Simulation summary

Q: What does LDA give for VTiCN (space group R3m) (-1.5% uniaxial strain along [0001])?
A: The calculated band gap is 0.00 eV.

Q: What does MACE-MPA-0 (machine-learned potential) give for Mg₃SbBi (space group #156) ((0001) plane strained biaxially by -1.6%)?
A: The volume is 27.4 Å³/atom.

Q: What does HSE06+D3(BJ)-ATM give for LaF₃ (space group #62) (-1% strain applied along the [100] axis)?
A: The calculated smallest direct gap is 9.697 eV.
Measurements on unstrained LaF3 (P-3c1) find a band gap of 9.7 eV.

Task: estimate the PBE result for InAg₃O₂ (space group #67).
Answer: density of states within about 0.4 eV of the Fermi level 0.130 states/eV per atom

Q: What does PBE give for MnGeO₄ (space group #65) (remark: not the ground state)?
A: The volume is 9.6 Å³/atom.

Task: estimate the PBE result for Ba2SrTi3O9 (space group P4/mmm) (-1% uniaxial strain along [001]).
Answer: energy relative to the unstrained cell 1.004 meV/atom and uniaxial stress, positive in tension -2.505 GPa

Q: What does PBE give for ordered LiCl₀.₇₅Br₀.₂₅ (space group #65)?
A: The hole mass (harmonic mean over directions) is 0.905 m_e, the shear modulus (Hill average) is 19.18 GPa and the Young's modulus (Hill average) is 47.84 GPa.

Task: estimate the PBEsol result for ZrSi₂ (space group #70) ((001) in-plane biaxial strain of +3%, no out-of-plane cell relaxation).
Answer: density of states within about 0.2 eV of the Fermi level 0.351 states/eV per atom, energy relative to the unstrained cell 27.79 meV/atom and mean in-plane stress, positive in tension 8.401 GPa

Task: estimate the r²SCAN result for perovskite LuCrO₃.
Answer: net magnetic moment 0.00 μB/atom

Q: What does PET-OMat-S (machine-learned potential) give for NaLiTa₂O₆ (space group #155)?
A: The volume is 11.6 Å³/atom.

Task: estimate the PBEsol result for Sc2GaAlO6 (space group P-6m2) (-3% biaxial strain in the (0001) plane).
Answer: mean electron effective mass 0.61 m_e

Q: What does r²SCAN give for Pb₃Cr₂Ge₄O₁₄ (space group #1)?
A: The largest spin moment on one atom is 2.780 μB.

Task: estimate the EAM (force field) result for PdPt2Ni9 (space group P4/mmm).
Answer: elastic constant C44 100.6 GPa

Task: estimate the PBEsol result for ScPO4 (space group I-4).
Answer: lowest optical phonon at the zone centre (negative if imaginary) 19.36 cm⁻¹, mean electronic relative permittivity 2.292, long-wavelength refractive index (mean over directions) 1.514 and birefringence (extraordinary less ordinary index) 0.000

Task: estimate the r²SCAN result for Mn₃InC (space group #221) (lattice fixed to that of Ti₃InC).
Answer: net magnetic moment 2.16 μB/atom

Q: What does PBEsol give for ordered W₀.₅Mo₀.₅O₃ (space group #4) (-1.5% strain applied along the [010] axis)?
A: The longest distance from W to its first shell of neighbours is 2.160 Å and the mean transverse strain is -0.335 %.

Task: estimate the PET-OMAD-S (machine-learned potential) result for wurtzite SiGe (space group P63mc) (-2.4% uniaxial strain along [11-20]) (remark: without LO-TO splitting).
Answer: highest zone-center phonon frequency 406 cm-1
Measurements on Si0.5Ge0.5 (diamond-type random alloy, Fd-3m) find a highest zone-centre phonon of 490 cm⁻¹ (film, 300 K, Raman scattering).

Q: What does revTPSS give for PbTiO₂S (space group #38)?
A: The volume is 15.6 Å³/atom.

Task: estimate the PET-MAD-S 1.6 (machine-learned potential) result for CuO (space group #131) (-2% strain applied along the [110] axis).
Answer: lowest optical phonon at the zone centre (negative if imaginary) 169.7 cm⁻¹

Task: estimate the SevenNet-0 (machine-learned potential) result for BaTiTe₂H₂ (space group #25).
Answer: lowest optical phonon at the zone centre (negative if imaginary) -181.1 cm⁻¹

Task: estimate the PBEsol result for Mg2Zn2S3Se (space group P3m1) (-0.8% biaxial strain in the (0001) plane).
Answer: volume 21.5 Å³/atom

Task: estimate the BLYP result for CaCo₂HfO₆ (space group #155) (remark: doubtful: it includes the strain energy of another functional's geometry).
Answer: formation energy -2.13 eV/atom

Task: estimate the SevenNet-0 (machine-learned potential) result for GaAl5P6 (space group P3m1).
Answer: volume 20.9 Å³/atom

Task: estimate the LAK result for rock-salt SiC (remark: doubtful: it includes the strain energy of another functional's geometry).
Answer: energy relative to the R3m structure 915.4 meV/atom

Task: estimate the PBE result for MgZn₂O₃ (space group #164) (under 9 GPa pressure).
Answer: lattice constant a 2.999 Å, lattice constant c 7.323 Å, density 5.911 g/cm³, mean distance to the nearest neighbour 2.109 Å, shortest distance from Mg to its first shell of neighbours 2.088 Å and longest distance from Mg to its first shell of neighbours 2.088 Å

Task: estimate the LDA result for TiTaC₂ (space group #166) (shear strain of +1.8% between the [112̄0] and [0001] directions).
Answer: density of states within about 0.2 eV of the Fermi level 0.295 states/eV per atom and mean Fermi velocity 6.769 10⁵ m/s

Task: estimate the PET-OMAD-S (machine-learned potential) result for LaBe (space group #221) (remark: without LO-TO splitting).
Answer: highest zone-center phonon frequency 292 cm-1

Task: estimate the PBEsol result for BaFe₂P₂ (space group #139) (under 2.5 GPa pressure).
Answer: volume 16.8 Å³/atom
In experiments on BaFe2P2 (I4/mmm) at ambient pressure, the volume is 18.35 Å³/atom (diffraction).

Task: estimate the LDA result for ordered Hf₀.₅Zr₀.₅ (space group #187).
Answer: lowest optical phonon at the zone centre (negative if imaginary) 72.75 cm⁻¹

Task: estimate the PBE result for Si₃CO₈ (space group #5).
Answer: static dielectric constant 4.8

Task: estimate the WC result for InGa₂P₂Sb (space group #156).
Answer: density of states within about 0.2 eV of the Fermi level 0.151 states/eV per atom

Q: What does PBE give for HfZr₂CN₂ (space group #164) (lattice fixed to that of HfNb₂CN₂)?
A: The calculated band gap is 0.00 eV.